Calculated properties

formula & space group & case & measured & method & remark & atomic volume [Å^3/atom] \\
\hline
monoclinic NaNiO2 & - & +0.75% (001) biaxial strain & unstrained NaNiO2 (C2/m): volume = 9.98 Å³/atom (diffraction) & MACE-MPA-0 (machine-learned potential) & - & 10.4 \\
β-MgMoO4 & C2/m & +4.5% uniaxial strain along [100] & unstrained MgMoO4 (C2/m): volume = 13.23 Å³/atom (293 K, diffraction) & r²SCAN & - & 13.6 \\
Al4 Ir2 Mn1 & R-3m & - & - & r2SCAN+rVV10 & - & 14.8 \\
C5 Ge7 Pb4 & Pm & - & - & PET-MAD-S 1.6 (machine-learned potential) & - & 19.9 \\
Ca1 Fe1 Si2 & Cmcm & - & - & GGA-PBEsol & - & 16.6 \\
Se2 Te1 & C2 & - & - & r2SCAN+D3(BJ) & - & 29.0 \\
Al4 Mo2 Pt2 Ta1 & C222 & at p = 4 GPa & - & HSE & - & 15.1 \\
Mn2CoMg & F-43m & - & - & SOGGA & not the ground state & 12.9 \\